GaAlO3 (Cm) / HSE06@PBE / calculated min. direct gap 5.177 eV; vs experiment: GaAlO3 (alloy, R-3c): band gap 6.45 eV (film, XPS energy-loss onset)
ZrMoO6 (Pmm2), -2% biaxial strain in the (100) plane / DFT (PBEsol) / length of lattice vector a 3.876 Å / b-axis length 7.614 Å / c lattice constant 4.040 Å / calculated density 3.944 g/cm^3 / average nearest-neighbor distance 1.886 Å / minimum distance from Mo to its nearest neighbors 1.733 Å
LaAlO3 (P3m1) / MS2 (remark: doubtful: it includes the strain energy of another functional's geometry) / formation energy -2.77 eV/atom; vs experiment: LaAlO3 (perovskite, R-3c): formation enthalpy -1801.6 kJ/mol (298 K)
MgCu2S2Se (P3m1) / PET-OMAD-S (machine-learned potential) / lowest q = 0 optical phonon frequency ν_opt (minus sign if imaginary) 46.66 1/cm
TiSi3C4 (P3m1) / DFT (LDA) / formation energy -0.18 eV/atom
ordered Ta0.5Nb0.5NiAl2 (Cm), at 7.5 GPa / LAK / calculated bandgap energy 0.00 eV
In3Ga3WO12 (R3) / DFT (LDA) (remark: doubtful: it includes the strain energy of another functional's geometry) / formation energy -2.05 eV/atom
In2NAs (R3m), -1% uniaxial strain along [0001] / DFT (r2SCAN) / atomic volume 21.4 Å³ per atom
CuZnH3 (Pm-3m), at 6 GPa / DFT (PBE) / length of lattice vector a 3.440 Å / calculated density 5.381 g/cm^3 / average nearest-neighbor distance 1.863 Å / minimum distance from Zn to its nearest neighbors 1.720 Å / first-shell Zn bond distance (max.) 1.720 Å / volume change -7.041 %
fluorite-type CoSi2 (Fm-3m), -2.25% biaxial strain in the (111) plane / AM05 / calculated bandgap energy 0.00 eV
WCr3O12 (Pm) / rev-vdW-DF2 / calculated density 4.599 g/cm^3 / average nearest-neighbor distance 1.687 Å / length of lattice vector a 4.044 Å / b-axis length 3.522 Å / c lattice constant 13.48 Å / interaxial angle β in the conventional cell 90.22 °
KLaHfTiO6 (F-43m), at 3 GPa / r²SCAN+rVV10 (remark: doubtful) / m_h* (harmonic average over directions) 1.298 m0
Bi2SSeTe (R3m), +1% biaxial strain in the (0001) plane / PBE+D3(BJ) / atomic volume 29.0 Å³ per atom
MnHg2O3 (Pmmn) / PBE+U / length of lattice vector a 5.571 Å / b-axis length 10.23 Å / c lattice constant 3.278 Å
ordered Ba0.5Sr0.5TiO3 (P4mm) / DFT (PBEsol) / lowest q = 0 optical phonon frequency ν_opt (minus sign if imaginary) -81.25 1/cm / ⟨ε_∞⟩ 6.270 / orientationally averaged refractive index in the long-wavelength limit 2.504 / birefringence n_∥ − n_⊥ relative to the optic axis -0.090; vs experiment: Ba0.5Sr0.5TiO3 (alloy, Pm-3m): electronic permittivity 5.48 (298 K, square of refractive index, film deposited at 50% OMR, refractive index squared); Ba0.5Sr0.5TiO3 (alloy, perovskite, Pm-3m): refractive index 2.19 (film, at 850 nm, average over 800-900 nm, Swanepoel envelope)
MoWS4, sheet / DFT (PBE) / CBM depth below vacuum 4.14 eV
TiVW2 (P2/m) / optB86b-vdW / DOS within ~0.2 eV of E_F 1.236 states/eV per atom
Pt3NiSi4 (Pm), +2% biaxial strain in the (001) plane / PET-OMAD-S (machine-learned potential) / elastic strain energy 9.120 meV per atom / average in-plane stress (tensile positive) 5.029 GPa
AlNbO4 (P-4m2) / SevenNet-0 (machine-learned potential) / atomic volume 10.1 Å³ per atom
PdNiGeSi (Pm) / DFT (PBE) / DOS within ~0.2 eV of E_F 0.286 states/eV per atom
cubic SrHfO3, at 8 GPa / DFT (PBEsol) / conduction-band effective mass 0.45 m0
Ti3Pt (Pm-3n) / DFT (LDA) / DOS within ~0.2 eV of E_F 1.258 states/eV per atom
WNi2Al (Fm-3m) / EAM (force field) / atomic volume 13.7 Å³ per atom
LaPt3B (P6/mmm), +1.6% biaxial strain in the (0001) plane / DFT (PBE) / atomic volume 17.2 Å³ per atom